Calculated properties

Compound	Symmetry	Case	Theory	Remark	Result	experimental value
rhombohedral SbBiSe2Te	R3m	-	HSE06	doubtful: the step to a band edge, which was taken from another method's bands, may not hold here	theoretical smallest direct gap 0.182 eV	SbBiSe2Te (tetradymite solid solution, R-3m): band gap = 0.3 eV (77 K, scanning tunneling spectroscopy)
orthorhombic InAuClBr	Amm2	-	r²SCAN+rVV10	doubtful: it includes the strain energy of another functional's geometry	formation energy -0.63 eV per atom	-
Cd2SSe	P4/mmm	at 2 GPa	PET-MAD-S 1.6 (machine-learned potential)	-	volume 21.0 Å³ per atom	-
tetragonal AlTc2	I4/mmm	-	optB88-vdW	-	density of states within about 0.2 eV of the Fermi level 0.572 states/eV per atom; mean Fermi velocity 4.267 10⁵ m/s	-
rocksalt LaS	-	-	WC	-	bulk modulus 90 GPa	bulk modulus = 89 GPa
Mn3Co3In2	P-4m2	-	PET-OMat-S (machine-learned potential)	-	bulk modulus 109 GPa	-
cubic BiAg3	Pm-3m	-	LDA	-	bulk modulus 104 GPa	-
MnMgSe2	R3m	-	MACE-MPA-0 (machine-learned potential)	not the ground state; without LO-TO splitting	highest zone-center phonon 259 cm⁻¹	-